formula; space group; method; theoretical band gap Eg [eV]; experimental value
SrTiO3; Imma; r2SCAN+rVV10; 2.27; SrTiO3 (cubic perovskite): band gap = 3.3 eV (stated as direct at zone centre)
CdZnSe2; P3m1; DFT (LDA); 0.58; CdZnSe2 (alloy, F-43m): band gap = 2.1 eV (experimental value quoted from Adachi's 2009 compilation)
MgTe; P63mc; HSE06@PBE; 3.11; MgTe (F-43m): band gap = 3.67 eV (2 K)
cubic SrHfO3; Pm-3m; DFT (r2SCAN); 4.37; band gap = 6.1 eV (cubic perovskite)